First-principles data

YScGaN3 [P3m1, No. 156] / DFT (PBEsol) (remark: without LO-TO splitting) / ω_max(Γ): 612 cm-1
V2MnCo [P4/mmm, No. 123] / DFT (PBEsol) / average DOS within approximately ±0.2 eV of the Fermi level: 0.876 states/eV per atom / mean magnitude of the group velocity on the Fermi surface: 2.551 10⁵ m/s / electron spin polarization in an energy window around EF: 38.24 % / largest local spin magnetic moment μ_spin: 1.145 μB
Zr2Si3C5 [R3m, No. 160] / MACE-MPA-0 (machine-learned potential) / enthalpy of formation: -0.02 eV per atom
TiO2 [Fm-3m, No. 225], keeping the HfO2 lattice / DFT (PBE) / mh* (harmonic average over directions): 0.568 m₀ [observed: unstrained TiO2 (anatase, I41/amd): hole mass = 0.8 m_e]
marcasite FeS2 / HSE03 / calculated minimum direct energy gap: 2.762 eV
epsilon-InSe, (0001)-plane biaxial strain: -1.6% / PBE+D3(BJ) / mean atomic volume: 28.7 Å^3/atom
ReMoS4, free-standing 2D crystal / DFT (PBE) / work function Φ: 4.30 eV
rock salt NdSe [Fm-3m, No. 225] / DFT (PBE) / K0: 64 GPa
wurtzite CdS / DFT (PBE) / lowest ω_opt(Γ) (< 0 if imaginary): 43.42 cm-1
Cd2Zn3S5 [R3m] / DFT (PBEsol) / a-axis length: 3.904 Å / unit-cell parameter c: 48.55 Å / density ρ: 4.519 g/cc / mean nearest-neighbour (NN) spacing: 2.358 Å / minimum first-shell distance around Zn: 2.313 Å / longest Zn–X distance (X = first-shell neighbor): 2.366 Å
perovskite MgGeO3, +3% strain applied along the [001] axis / HSE06@PBE / calculated band gap: 4.45 eV [observed: unstrained MgGeO3 (Pbca): optical gap = 5.68 eV (polycrystal, 295 K, diffuse reflectance)]
FeCoB2 [P2_1/m, No. 11], +1% strain applied along the [100] axis / PET-OMat-S (machine-learned potential) / energy relative to the unstrained structure: 0.872 meV per atom / σ (uniaxial, tension positive): 3.536 GPa